Computed values

formula & space group & system & expt. & method & result \\
\hline
Sc$_{4}$Au$_{6}$CuPd & I4mm, No. 107 & - & - & HSE06 & calculated bandgap 0.0 eV \\
Sr₂OIBr & Ima2 & - & - & PBEsol & S-wave velocity of the polycrystalline material 1.420 km/s; Debye temperature (elastic) 155.0 K \\
RbMgBiCl6 & P312 & - & - & PET-OMAD-S (machine-learned potential) & E$_{form}$ -1.6 eV atom⁻¹ \\
α-W & - & +2.25% uniaxial deformation along [110] & unstrained W (Im-3m): volume = 15.85 Å³/atom (diffraction) & PET-MAD-S 1.6 (machine-learned potential) & mean atomic volume 16 A^3/atom \\
NbMo$_{2}$C & Cmcm, No. 63 & in the unit cell of NbV$_{2}$C & - & HSE06 & calculated bandgap 0.0 eV \\
AgGaGeSe$_{4}$ & I$\bar{4}$, No. 82 & ε = +2.4% along [100], all other strain components zero & unstrained Ag0.5Ga0.5Ge0.5Se2 (alloy, I-42d): band gap = 1.86 eV & evGW0@r2SCAN & calculated bandgap 2.3 eV \\
AuGeTaO$_{5}$ & C2/c, No. 15 & - & - & DSH+SOC & calculated lowest direct bandgap 3.808 eV \\
Pb$_{2}$SnBr$_{6}$ & R$\bar{3}$m, No. 166 & - & - & rVV10 & mean atomic volume 35 A^3/atom \\
LuSbO$_{4}$ & P2/c, No. 13 & - & - & PBEsol & mean atomic volume 12 A^3/atom \\
MgZn$_{4}$SeTe$_{4}$ & Imm2, No. 44 & - & - & r2SCAN & mean atomic volume 28 A^3/atom \\
Y2Sc2GaN5 & Immm & on the lattice of Y2Sc2InN5 & - & HSE06 & mean NN distance 2.290 Å; average distance from the Ga site to its 6 nearest neighbors 2.322 Å \\
Cu5SbTe2 & I4/mmm & - & - & rVV10 & E$_{form}$ 0.0 eV atom⁻¹ \\